Computed values

- VMoCl6 in P-31m: rVV10 cell parameter a 6.106 angstrom, c lattice constant 5.841 angstrom, D_calc 3.166 g/cc, average nearest-neighbour interatomic distance 2.409 angstrom, shortest V–neighbor distance in the first coordination shell 2.405 angstrom, distance from vanadium to the furthest atom in its first coordination sphere 2.405 angstrom
- trigonal Zn₅CdO₆ in P3m1, external pressure of 4 GPa: PBE cell parameter a 3.293 angstrom, c lattice constant 16.23 angstrom, D_calc 5.832 g/cc, average nearest-neighbour interatomic distance 1.994 angstrom, shortest Cd–neighbor distance in the first coordination shell 2.155 angstrom, distance from cadmium to the furthest atom in its first coordination sphere 2.217 angstrom
- tetragonal HfSiO₄ in I-4m2, +1.5% isotropic strain within the (001) plane: LDA cell parameter a 3.737 angstrom, c lattice constant 9.603 angstrom, D_calc 6.700 g/cc, average nearest-neighbour interatomic distance 1.825 angstrom, shortest Si–neighbor distance in the first coordination shell 1.729 angstrom, distance from silicon to the furthest atom in its first coordination sphere 1.889 angstrom; vs expt.: unstrained HfSiO4 (tetragonal, I41/amd): density = 7 g/cm³ (298 K)
- monoclinic ordered Hf₀.₅Zr₀.₅TiMoN₃ in Pm: r²SCAN cell parameter a 5.418 angstrom, lattice constant b 3.068 angstrom, c lattice constant 7.646 angstrom, D_calc 8.383 g/cc, average nearest-neighbour interatomic distance 2.113 angstrom, conventional-cell β 91.20 degrees
- monoclinic PtHfSe₄ in P2/m, external pressure of 6 GPa: PBE+D3(BJ) cell parameter a 5.565 angstrom, lattice constant b 3.682 angstrom, c lattice constant 5.874 angstrom, D_calc 9.527 g/cc, average nearest-neighbour interatomic distance 2.557 angstrom, shortest Pt–neighbor distance in the first coordination shell 2.519 angstrom
- tetragonal Co₂EuSi₂ in I4/mmm: PBE cell parameter a 3.915 angstrom, c lattice constant 10.04 angstrom, D_calc 7.039 g/cc, average nearest-neighbour interatomic distance 2.439 angstrom, shortest Si–neighbor distance in the first coordination shell 2.280 angstrom, distance from silicon to the furthest atom in its first coordination sphere 2.280 angstrom; vs expt.: a = 3.922, c = 9.836 Å (300 K, synchrotron powder diffraction)
- cubic perovskite HfPbO₃, initialized in Pm-3m symmetry: PBEsol cell parameter a 4.107 angstrom, D_calc 10.39 g/cc, average nearest-neighbour interatomic distance 2.224 angstrom, shortest Pb–X distance (X any atom) 2.904 angstrom
- rhombohedral Ga₂InAs₃ in R3: PBEsol cell parameter a 7.087 angstrom, c lattice constant 20.25 angstrom, D_calc 5.420 g/cc, average nearest-neighbour interatomic distance 2.479 angstrom